Calculated properties

r2SCAN+rVV10 gives arsenic at the selenium position in Sn$_{3}$S$_{4}$Se$_{2}$ [P$\bar{3}$m1, #164] (substituted fraction x = 1/8) a theoretical max. energy gap near E$_{F}$ of 0.360 eV and a theoretical energy separation between the highest filled and lowest empty states of 0.000 eV.
MACE-MPA-0 (machine-learned potential) predicts that zinc at the platinum position in Al$_{3}$Cu$_{2}$PtIr$_{2}$ [Cmm2, #35] (substituted fraction x = 1/4) has an energy of substitution of 0.16 eV.
GGA-PBEsol predicts that Ir2MoWO10 (iridium molybdenum tungsten oxide) [Cm] has a mass per unit volume of 7.528 g/cm^3, an average nearest-neighbour interatomic distance of 1.886 Å, a cell parameter a of 7.827 Å, a b of 7.530 Å, a unit-cell parameter c of 6.473 Å and a cell angle beta (conventional cell) of 107.6 deg.
rSCAN gives the (100) facet of argutite (germanium(IV) oxide) (8.9 Å thin film) a CBM depth below vacuum of 6.15 eV.
PW91 predicts that TiZrN$_{2}$ [P$\bar{6}$m2, #187] (remark: doubtful) has a mean magnitude of the group velocity on the Fermi surface of 4.208 10⁵ m/s.
DFT-LDA gives the (010) facet of HgCd$_{2}$STe$_{2}$ [Imm2, #44] (8.9 Å thin film) an ionization energy of 5.35 eV.
r²SCAN gives Si$_{4}$SnGe$_{3}$ [Pm$\bar{3}$m, #221] (remark: doubtful: the cell and its end members may not have kept one structure) a mixing energy relative to SiSn and SiGe in the Fm$\bar{3}$m structure of 46.28 meV atom⁻¹.
SevenNet-0 (machine-learned potential) gives a neutral S-on-Se antisite (site 1 of 3) in Pb6SSe3Te2 [P3m1] (48-atom cell, from the pure elements) a formation energy E$_{f}$ of 0.11 eV.
rev-vdW-DF2 predicts that beta-gallium sesquiselenide [Cc, #9] has a theoretical band-gap energy of 0.98 eV. As measured, it has a band gap of 1.98 eV (β, 300 K, electrical).
GGA-PBEsol gives Sn$_{2}$CuCoAu$_{4}$ [I4mm, #107] a spin polarization P close to the Fermi level of -45.48 % and a highest spin moment of any atom of 1.256 μ_B.
PET-MAD-S 1.6 (machine-learned potential) predicts that a neutral palladium-on-sulfur antisite defect in palladium disulfide (PdS$_{2}$) [Pbca, #61] (sulfur-rich, 24 atoms/cell) (remark: doubtful: it relaxed to a cell whose proportions differ from the given one's by over 8%) has a formation energy E$_{f}$ of 3.04 eV.
PBE+D3(BJ) gives a neutral selenium-on-tin antisite defect (next to 3 S and 3 Se) in Sn$_{2}$HfS$_{4}$Se$_{2}$ [P3m1, #156] (36-atom supercell, referenced to the pure elements) a formation energy E$_{f}$ of 1.74 eV.
r²SCAN gives neutral nitrogen in an interstitial position in copper (Cu) (27-atom supercell, referenced to the pure elements) (remark: doubtful) a formation energy E$_{f}$ of 1.98 eV.
r²SCAN gives the (110) facet of rock-salt tantalum(IV) carbide [Fm$\bar{3}$m, #225] (14.1 Å thin film) a workfunction of 3.98 eV. In experiments on TaC (Fm-3m), the work function is 3.8 eV.
r2SCAN+rVV10 gives the (001) facet of cubic titanium(IV) carbide (6.4 Å thin film) a DOS within ~0.2 eV of E$_{F}$ of 0.170 states/eV per atom.
GGA-PBE predicts that ferroelectric sodium nitrite has a cell parameter a of 3.641 Å, a b of 5.475 Å, a unit-cell parameter c of 5.608 Å, a mass per unit volume of 2.050 g/cm^3, an average nearest-neighbour interatomic distance of 1.583 Å and a Na–neighbour distance averaged over the 7 closest atoms of 2.539 Å. Experiment gives NaNO2 (Imm2) a = 3.665, b = 5.358, c = 5.67 Å (diffraction, on the paper's own axes) and a density of 2.168 g/cm³ (β, 298 K).
HSEsol gives P substituting for C in CsY2CAs [P4mm] (1 in 6) a theoretical max. energy gap near E$_{F}$ of 0.792 eV, a theoretical energy separation between the highest filled and lowest empty states of 0.294 eV and a highest spin moment of any atom of 0.099 μ_B.
r²SCAN predicts that chlorine at the selenium position (site 1 of 2) in Sn$_{4}$S$_{3}$Se$_{2}$Te$_{3}$ [Pm, #6] (substituted fraction x = 1/4) (remark: doubtful: it includes the strain energy of another functional's geometry) has an energy of substitution of -0.83 eV.
GGA-PBE predicts that W substituting for Mo in TaMoS4 [P-6m2] (under +1% of biaxial strain in the (0001) plane, 1 in 4) has a DOS within ~0.4 eV of E$_{F}$ of 0.332 states/eV per atom.
MACE-MPA-0 (machine-learned potential) predicts that a neutral oxygen self-interstitial in Ti$_{3}$Sr$_{2}$BaO$_{9}$ [P4/mmm, #123] (30-atom supercell, referenced to the pure elements) has a formation energy E$_{f}$ of 4.17 eV.
HSEsol gives the (0001) facet of A-type yttrium sesquioxide [P$\bar{3}$m1, #164] (17.4 Å thin film) a theoretical smallest direct gap of 5.637 eV. Measurements on bulk Y2O3 (cubic, Ia-3) find a band gap of 5.6 eV.
GFN1-xTB (tight binding) predicts that TaW$_{6}$ [P$\bar{1}$, #2] has a cell volume per atom of 16.8 Å^3/atom.
GGA-PBE predicts that ReNa$_{2}$I$_{6}$ [R$\bar{3}$, #148] has a directional harmonic mean hole mass ⟨1/m$_{h}$*⟩⁻¹ of 2.079 mₑ and a highest spin moment of any atom of 2.703 μ_B.
GGA-PBEsol gives Pt$_{3}$PdS$_{4}$ [Fmmm, #69] a ΔH$_{f}$ of -0.44 eV/atom.